Calculated properties

Calculations on rutile VO2 (P42/mnm) with a Pourbaix diagram (r2SCAN, with tabulated energies of ions and oxides) yield a maximum Pourbaix decomposition energy at pH 2 from 0.9 to 1.5 V of 0.34 eV per atom.